Ta₂Nb₃V₂C₇ (space group R3m) | PET-OMat-S (machine-learned potential) | formation enthalpy: -0.52 eV per atom
Pt8Ge3Si5 (space group Pm) | revTPSS (remark: doubtful: it includes the strain energy of another functional's geometry) | formation enthalpy: -0.62 eV per atom
NbTaP₂ (space group Imm2) | r2SCAN | formation enthalpy: -1.07 eV per atom
SnTaTe₄ (space group P2/m) | r2SCAN+rVV10 | formation enthalpy: -0.27 eV per atom
TaPb₂LaO₆ (space group P4/mmm) | SevenNet-0 (machine-learned potential) | formation enthalpy: -2.03 eV per atom
MgZrO3 (space group I4/mcm) | LDA | formation enthalpy: -3.28 eV per atom
A15 niobium-three-tin | PBE (remark: doubtful: it includes the strain energy of another functional's geometry) | formation enthalpy: -0.13 eV per atom; vs observed: NbSn0.3333 (alloy, Pm-3n): formation enthalpy -21.59 kJ/mol (298 K, Knudsen effusion mass spectrometry at high temperature)
FePd₂Co₂ (space group R3m) | PET-OMat-S (machine-learned potential) | formation enthalpy: 0.04 eV per atom
cubic Laves phase Zn₂Zr | PET-OMat-S (machine-learned potential) | formation enthalpy: -0.30 eV per atom; vs observed: formation enthalpy -148 kJ/mol (298 K)
cubic barium metatitanate | PBE (remark: doubtful: it includes the strain energy of another functional's geometry) | formation enthalpy: -3.09 eV per atom; vs observed: BaTiO3 (P4mm): formation enthalpy -1659.8 kJ/mol (298 K)
CuAgZr₄ (space group C2/m) | r2SCAN | formation enthalpy: -0.11 eV per atom
NiCoB2 (space group P21/m) | PW91 (remark: doubtful: it includes the strain energy of another functional's geometry) | formation enthalpy: -0.31 eV per atom
SbGaSeTe₂ (space group R3m) | LDA | formation enthalpy: -0.20 eV per atom
AlTa₅SiC₃ (space group R3m) | SevenNet-l3i5 (machine-learned potential) | formation enthalpy: -0.59 eV per atom
In₄Se₃S, 2D form | PBEsol | formation enthalpy: -0.48 eV per atom
TaHfPb₂O₆ (space group Fm-3m) | LDA (remark: doubtful: it includes the strain energy of another functional's geometry) | formation enthalpy: -2.69 eV per atom
BiRuV2O6 (space group R3) | PBEsol (remark: not the ground state) | formation enthalpy: -1.61 eV per atom
Ag4AuNiSn2 (space group P-4m2) | LDA (remark: doubtful: it includes the strain energy of another functional's geometry) | formation enthalpy: -0.01 eV per atom
SnSiGe₂ (space group P-4m2) | LDA | formation enthalpy: 0.06 eV per atom
ZrHf₃O₈ (space group C2/c) | RPBE (remark: doubtful: it includes the strain energy of another functional's geometry) | formation enthalpy: -3.28 eV per atom
Hg₄SSe₂Te (space group P3m1) | PET-MAD-S 1.6 (machine-learned potential) | formation enthalpy: -0.22 eV per atom
Al₄GaIn₂Sb₇ (space group Imm2) | PET-OMAD-S (machine-learned potential) | formation enthalpy: -0.10 eV per atom
Zn₂MnTe₃ (space group Cm) | PET-OMat-S (machine-learned potential) | formation enthalpy: -0.36 eV per atom
Hf₂PbBaO₆ (space group Pmm2) | PBEsol (remark: doubtful) | formation enthalpy: -3.07 eV per atom
Os2B3C (space group Pmn21) | PW91 (remark: doubtful: it includes the strain energy of another functional's geometry) | formation enthalpy: 0.19 eV per atom
Ga₂RuSc (space group Fm-3m) | revPBE | formation enthalpy: -0.48 eV per atom
SnPb₃ (space group C2/m) | r2SCAN | formation enthalpy: 0.06 eV per atom
CeCuSnH (space group P-3m1) | SevenNet-l3i5+D3(BJ) (machine-learned potential) | formation enthalpy: -0.48 eV per atom
ZnGa₂Se₄ (zinc selenogallate) (space group Ama2) | PBE+D3(BJ) | formation enthalpy: -0.60 eV per atom
SiGe (space group I-4m2) | r2SCAN+rVV10 (remark: doubtful: it includes the strain energy of another functional's geometry) | formation enthalpy: 0.42 eV per atom
Ge₅HfN₈ (space group I-4) | PET-OMat-S (machine-learned potential) | formation enthalpy: -0.24 eV per atom
ReMo₂S₆, 2D form | BLYP | formation enthalpy: -0.72 eV per atom